First-principles data

[DFT (LDA)] SnCl4 (tetrachlorostannane) [P-43m, no. 215]: bulk modulus B = 13 GPa
[PET-OMat-S (machine-learned potential)] BiRuO3 [R3c, no. 161]: bulk modulus B = 144 GPa
[PET-OMAD-S+D3(BJ) (machine-learned potential)] SbInSe2Te [R3m, no. 160]: bulk modulus B = 51 GPa
[PET-MAD-S 1.6 (machine-learned potential)] GaSb (gallium(III) antimonide) [Immm, no. 71]: bulk modulus B = 59 GPa [experiment: GaSb (zincblende, F-43m): bulk modulus 58 GPa (low-temperature limit)]
[DFT (PBE)] NaReO4 [I41/a], on the lattice of AgReO4: bulk modulus B = 22 GPa
[PET-OMat-S (machine-learned potential)] TaC (tantalum(IV) carbide) [P-62m, no. 189]: bulk modulus B = 260 GPa [experiment: TaC (Fm-3m): bulk modulus 330 GPa]
[PET-OMAD-S (machine-learned potential)] MoGeSi [Pmc2_1, no. 26]: bulk modulus B = 179 GPa
[DFT (r2SCAN)] NbSiC2 [P6_3mc, no. 186]: bulk modulus B = 201 GPa
[GFN1-xTB (tight binding)] SnGeSi4N8 [R3m, no. 160]: bulk modulus B = 212 GPa
[GFN1-xTB (tight binding)] rock salt indium mononitride [Fm-3m, no. 225]: bulk modulus B = 127 GPa [experiment: bulk modulus 170 GPa]
[DFT (LDA)] AuGa2 [Fm-3m, no. 225]: bulk modulus B = 96 GPa
[SCC-DFTB (tight binding)] 4H-carbon: bulk modulus B = 531 GPa [experiment: C (diamond, Fd-3m): bulk modulus 443 GPa (298 K)]
[DFT (LDA)] ScGa2N3 [P3m1, no. 156]: bulk modulus B = 179 GPa
[DFT (PBEsol)] cubic perovskite lanthanum gallium oxide: bulk modulus B = 195 GPa [experiment: LaGaO3 (Pnma): bulk modulus 165 GPa (second-order Birch-Murnaghan fit to published V-P data)]
[DFT (PBEsol)] ferroelectric lithium metatantalate: bulk modulus B = 132 GPa [experiment: bulk modulus 126.36 GPa (trigonal, 298 K, adiabatic, Hill average of single-crystal elastic constants)]
[SevenNet-0 (machine-learned potential)] ordered In0.25Ga0.75N [Pm-3m, no. 221]: bulk modulus B = 255 GPa